{"formula": "zinc-blende AlP", "sg": "F-43m", "xc": "revTPSS", "longitudinal sound speed [km s⁻¹]": 8.00, "vT [km s⁻¹]": 4.49, "ΘD [K]": 539, "experimental value": "Debye temperature 687 K (300 K)"}
{"formula": "B1 KF", "xc": "r2SCAN+D4", "longitudinal sound speed [km s⁻¹]": 4.85, "vT [km s⁻¹]": 2.67, "ΘD [K]": 326, "experimental value": "longitudinal speed of sound 4.63 km/s (rock salt, 300 K, Hill average of single-crystal constants, ultrasonic pulse), transverse speed of sound 2.571 km/s (rock salt, 295 K, Hill average of single-crystal constants, ultrasonic pulse), Debye temperature 336 K (cubic)"}
{"formula": "A15 Nb3Ge", "sg": "Pm-3n", "xc": "revPBE+D3", "longitudinal sound speed [km s⁻¹]": 5.78, "vT [km s⁻¹]": 2.96, "ΘD [K]": 390, "experimental value": "longitudinal speed of sound 5.78 km/s (300 K), transverse speed of sound 2.9 km/s (300 K), Debye temperature 302 K (calorimetric, crystalline, low-temperature limit)"}
{"formula": "rock-salt KCl", "xc": "vdW-DF2", "longitudinal sound speed [km s⁻¹]": 4.17, "vT [km s⁻¹]": 2.33, "ΘD [K]": 235, "experimental value": "longitudinal speed of sound 3.929 km/s (rock salt, single crystal, 298 K, Hill average of single-crystal elastic constants, ultrasonic pulse), transverse speed of sound 2.18 km/s (sylvite, isotropic polycrystal average), Debye temperature 230 K (low-temperature value)"}
{"formula": "1T-CrTe2", "xc": "BLYP", "longitudinal sound speed [km s⁻¹]": 2.08, "vT [km s⁻¹]": 1.08, "ΘD [K]": 90.9}
{"formula": "A15 V3Ir", "xc": "PBE+D3", "longitudinal sound speed [km s⁻¹]": 6.35, "vT [km s⁻¹]": 3.51, "ΘD [K]": 491, "experimental value": "Debye temperature 460 K (A15)"}
{"formula": "hexagonal Sc3In", "sg": "P6_3/mmc", "xc": "rev-vdW-DF2", "longitudinal sound speed [km s⁻¹]": 5.12, "vT [km s⁻¹]": 2.96, "ΘD [K]": 346, "experimental value": "Debye temperature 343 K (from elastic constants, sound velocity)"}
{"formula": "marcasite-type RuSb2", "sg": "Pnnm", "xc": "optB88-vdW", "longitudinal sound speed [km s⁻¹]": 4.99, "vT [km s⁻¹]": 2.97, "ΘD [K]": 346, "experimental value": "Debye temperature 359 K (single crystal, calorimetric, specific heat)"}